When CaHfTeO6 (P312, #149) is calculated with HSE06, the calculated least direct gap is 4.89 eV.
When rhombohedral boron monosulfide is calculated with HSE06, the calculated least direct gap is 4.27 eV.
When GdCuO2 (R-3m, #166) is calculated with HSE06, the calculated least direct gap is 4.01 eV, the density is 6.52 g/cm³ and the energy above competing phases is -15 meV/atom.
When Cd4SiAs4 (P2_1, #4) is calculated with HSE06, the calculated least direct gap is 0.46 eV.
When SrGa2N2 (R-3m, #166) is calculated with HSE06, the calculated least direct gap is 1.77 eV and the calculated band gap with spin-orbit coupling is 1.77 eV.
When Ga3AlO6 (Cm) is calculated with HSE06, the calculated least direct gap is 4.61 eV and the calculated band gap with spin-orbit coupling is 4.56 eV. Experiment gives Al0.5Ga1.5O3 (alloy, monoclinic beta, C2/m) a band gap of 5.15 eV (film, XPS energy loss onset).
When LaAsO4 (lanthanum orthoarsenate) (I4_1/amd, #141) is calculated with HSE06, the calculated least direct gap is 6.19 eV, the density is 5.15 g/cm³ and the energy above competing phases is -169 meV/atom.
When RuSiSe (P2_1/c, #14) is calculated with HSE06, the calculated least direct gap is 1.54 eV.
When Bi6IrO12 (R-3, #148) is calculated with HSE06, the calculated least direct gap is 1.57 eV.
We ran HSE06 on LiGe3N4 (Pbca) and found that its calculated least direct gap is 4.00 eV.
We ran r2SCAN+rVV10 on SiPF7 (P1) and found that its calculated least direct gap is 6.64 eV.
When BiCuTeSe (R3m) is calculated with HSE06, the calculated least direct gap is 0.81 eV, the density is 7.15 g/cm³ and the energy above competing phases is 18 meV/atom.